Calculated properties

In the lab, bulk Sb2SeTe2 (R-3m) shows a band gap of 0.34 eV (296 K, optical transmission). When a nanosheet of tetradymite-type Sb2SeTe2 [R-3m, no. 166] (2 monolayers) is calculated with r²SCAN+D4, the calculated band gap is 0.6 eV. We ran PBE+D3(BJ) on the (11-20) surface of InGaAlAs3 [P3m1] (8.2 Å film) and found that its calculated band gap is 1.1 eV. When a sheet of BiSbTe3 [C2/m] (1 layer) is calculated with HSE06 hybrid DFT, the calculated band gap is 1.2 eV. When Ta2RuCo [P4/mmm, no. 123] is calculated with r2SCAN meta-GGA (remark: not the ground state), the calculated band gap is 0.0 eV.